Calculated properties

CuAu4Al2 (R-3m) / r²SCAN / volume: 16.4 Å³/atom
Rb4Hg3F10 (I4/mmm) / r²SCAN / volume: 19.4 Å³/atom
PbV2(P2O7)2 (P-1) / r2SCAN+U / volume: 12.4 Å³/atom; vs measured: volume = 12.33 Å³/atom (diffraction)
PbPuO4 (Pbcm) / r²SCAN / volume: 14.8 Å³/atom
Sc2ZrRu3Ge3 (Amm2) / r²SCAN / volume: 16.3 Å³/atom
Cs2InAlSe4 (C2) / r2SCAN+rVV10 / volume: 34.9 Å³/atom
Y3Mg3AgGa2 (P-62m) / r²SCAN / volume: 22.8 Å³/atom
Ti2VPt (P42/mmc) / r²SCAN / volume: 15.1 Å³/atom
Pr2Pd2Cd (P4/mbm) / r²SCAN / volume: 24.1 Å³/atom
VPd3Cu2 (P4/mmm) / r²SCAN / volume: 13.7 Å³/atom
Pt5Ag2Zn (I4/mmm) / r²SCAN / volume: 15.5 Å³/atom
Sr5Ga2F16 (Ccce) / r²SCAN / volume: 14.7 Å³/atom
CrSn3Se6 (R3) / r2SCAN+rVV10 / volume: 25.5 Å³/atom
CsNdMgTe3 (Cmcm) / r2SCAN+rVV10 / volume: 38.6 Å³/atom
BaAg2SiTe3S (Cm) / r2SCAN+rVV10 / volume: 29.5 Å³/atom
La2CuFeO6 (C2/m) / r2SCAN+U / volume: 11.8 Å³/atom
MnFeCoAl (F-43m) / r²SCAN / volume: 11.9 Å³/atom
CsCa(CO3)2 (C2/c) / r²SCAN / volume: 15.8 Å³/atom
C7H6CuMo2N4O7 (P-1) / r2SCAN+rVV10 / volume: 10.1 Å³/atom
SrAuAl2 (Cmcm) / r²SCAN / volume: 22.6 Å³/atom
SrYB12 (Fm-3m) / r²SCAN / volume: 10.1 Å³/atom
Ba2Ag3In (Cm) / r²SCAN / volume: 29.2 Å³/atom
Sc3Mg (Immm) / r²SCAN / volume: 24.0 Å³/atom
AcRh2Sn (R-3m) / r²SCAN / volume: 22.9 Å³/atom
Mg3BiN (Pm-3m) / r²SCAN / volume: 17.0 Å³/atom
Mn2Ta9S6 (P-62m) / r²SCAN / volume: 18.0 Å³/atom
V5W4Fe (P4/mmm) / r²SCAN / volume: 14.1 Å³/atom
NaYbF4 (P1) / r²SCAN / volume: 11.7 Å³/atom
RbSbSiS4 (P21/m) / r2SCAN+rVV10 / volume: 26.5 Å³/atom
ScMg3Ag (Pnma) / r²SCAN / volume: 21.4 Å³/atom
RbTlSiSeS2 (C2/m) / r2SCAN+rVV10 / volume: 28.7 Å³/atom
Pd7Cu4Ag (C2/m) / r²SCAN / volume: 14.1 Å³/atom